Calculated properties

When YSc2In2N5 (R3m) (+3% biaxial strain in the (0001) plane, other dimensions held) is calculated with WC, the hole effective mass (harmonic mean over directions) is 0.575 m_e.
We ran rev-vdW-DF2 on HfVS3Se (P3m1) and found that its ΔEf is -1.19 eV/atom.
When ordered W0.5Mo0.5N (Pmc21, no. 26) (-2.4% biaxial strain in the (010) plane) is calculated with WC, the DOS near EF (about ±0.2 eV) is 0.420 states/eV per atom, the E_strained − E_unstrained is 27.23 meV atom⁻¹ and the average in-plane stress (tensile positive) is -18.41 GPa.
When Mo2Ta (I4/mmm, no. 139) is calculated with PW91, the DOS near EF (about ±0.2 eV) is 0.433 states/eV per atom.
Experiment gives unstrained AsGa (zincblende, F-43m) a band gap of 1.43 eV. When AsGa (on the lattice of GaP) is calculated with HSE06 hybrid DFT, the theoretical band gap is 1.90 eV.
We ran DFT (PBEsol) on SrAl2TiO6 (P4/mmm) and found that its ρ_calc is 4.799 g/cc, its ⟨dNN⟩ is 1.966 Å, its lattice parameter along the a axis is 3.670 Å, its lattice constant c is 7.332 Å and its ⟨d⟩ from the Ti site to its 12 NNs is 2.477 Å.
When Nb3O8Zr (Cmmm, no. 65) (+1.2% biaxial strain in the (010) plane) is calculated with r2SCAN meta-GGA, the largest Zr–ligand distance in the first coordination shell is 2.216 Å and the strain perpendicular to the (010) plane is -0.817 %.
When Ta4FeS8 (F-43m) is calculated with PET-OMat-S (machine-learned potential), the polycrystalline longitudinal sound velocity is 4.071 km/s, the transverse wave speed cT in a polycrystalline solid is 1.860 km/s and the Debye temperature ΘD from the average sound velocity is 232.4 K.
We ran DFT (PBEsol) on BC2Hf3 (I4/mmm, no. 139) (at 8 GPa) and found that its DOS near EF (about ±0.2 eV) is 0.260 states/eV per atom.
We ran r2SCAN meta-GGA on CN3Ti8 (P2/m, no. 10) (+3% uniaxial strain along [010]) and found that its largest C–ligand distance in the first coordination shell is 2.124 Å and its average lateral strain is -0.620 %.
We ran DFT (PBEsol) on O6Si2Sn (C222, no. 21) (at 3 GPa) and found that its lattice parameter along the a axis is 5.189 Å, its b is 9.312 Å, its lattice constant c is 5.834 Å, its ρ_calc is 3.191 g/cc, its ⟨dNN⟩ is 1.645 Å and its ⟨d⟩ from the Sn site to its 4 NNs is 1.921 Å.
When Li2PbTa2O7 (I4/mmm) is calculated with HSE06@PBE, the theoretical lowest direct bandgap is 4.707 eV.
We ran PET-OMat-S (machine-learned potential) on HfN3NbZr (P-3m1, no. 164) (P-3m1 order with 0% unlike pairs) and found that its ΔEf is -1.52 eV/atom.
When ordered Cd0.5Mg0.5Te (P3m1, no. 156) is calculated with DFT-LDA, the ΔEf is -0.60 eV/atom.
We ran AM05 on NbO4W (Cmmm, no. 65) (+1.6% biaxial strain in the (001) plane) and found that its E_strained − E_unstrained is 10.05 meV atom⁻¹ and its average in-plane stress (tensile positive) is 8.705 GPa.
When an ultrathin sheet of FeSe (+2% uniaxial strain along a shortest lattice vector, other dimensions held) is calculated with DFT (PBE) (remark: doubtful), the lowest optical phonon frequency at Γ (imaginary shown as negative) is 143.1 cm⁻¹.
We ran GFN1-xTB (tight binding) on ordered Sn0.375Ge0.625 (Pm, no. 6) (+0.5% biaxial strain in the (001) plane) and found that its atomic volume is 27.4 Å³ per atom.
We ran r²SCAN+rVV10 on As2BiBr2V (Pmm2, no. 25) (remark: doubtful: it includes the strain energy of another functional's geometry) and found that its ΔEf is -0.52 eV/atom.
We ran GW (G0W0@PBEsol) on AsIMg2 (R3m, no. 160) and found that its theoretical band gap is 1.67 eV.
In experiments on Ti3Ga (P63/mmc), the volume is 16.54 Å³/atom (diffraction). We ran r2SCAN meta-GGA on D019 Ti3Ga (P63/mmc) and found that its atomic volume is 16.2 Å³ per atom.
When MgNi3O4 (R-3m, no. 166) (+2.4% biaxial strain in the (11-20) plane) is calculated with rigid-ion Morse (force field), the atomic volume is 9.6 Å³ per atom.
When CMoSiZr (R3m, no. 160) is calculated with PET-OMat-S (machine-learned potential), the ΔEf is -0.38 eV/atom.
When Br4CaZn (P2/m, no. 10) is calculated with rev-vdW-DF2, the hole effective mass (harmonic mean over directions) is 0.898 m_e.
We ran DFT (PBE) on calcite-type AlBO3 and found that its hole effective mass (harmonic mean over directions) is 1.292 m_e.
We ran PET-OMat-S (machine-learned potential) on ordered Mg0.5Cd0.5SnP2 (I-4, no. 82) (+3% biaxial strain in the (001) plane, other dimensions held) and found that its E_strained − E_unstrained is 16.28 meV atom⁻¹ and its average in-plane stress (tensile positive) is 3.137 GPa.
When Zr3GeO8 (C2/m) is calculated with MACE-MPA-0 (machine-learned potential), the lowest optical phonon frequency at Γ (imaginary shown as negative) is 44.65 cm⁻¹.
We ran DFT (PBE) on Cr3PtN (Pm-3m) (spins alternating (111) planes) and found that its DOS near EF (about ±0.4 eV) is 1.104 states/eV per atom, its largest atomic spin magnetic moment is 1.201 Bohr magnetons and its energy relative to the FM-initialized state is -47.64 meV per Cr atom.
We ran HSE06@PBE on Al2BiLaO6 (I-42m, no. 121) (-1.5% uniaxial strain along [001]) and found that its theoretical lowest direct bandgap is 4.133 eV.
We ran revTPSS on ordered Si0.5Ge0.125Sn0.375 (Cmm2, no. 35) and found that its DOS near EF (about ±0.2 eV) is 0.040 states/eV per atom.
We ran SevenNet-0 (machine-learned potential) on HfVTi2O8 (Cmmm) (-1.6% uniaxial strain along [100]) and found that its atomic volume is 11.1 Å³ per atom.
In the lab, O2Si (P42/mnm) shows an optical gap of 8.75 eV (single crystal, 290 K, optical absorption threshold). We ran DFT-LDA on stishovite (O2Si) and found that its theoretical band gap is 5.17 eV.
We ran DFT (PBEsol) on HfRb4Se4 (P-43m, no. 215) (remark: doubtful) and found that its hole effective mass (harmonic mean over directions) is 4.956 m_e.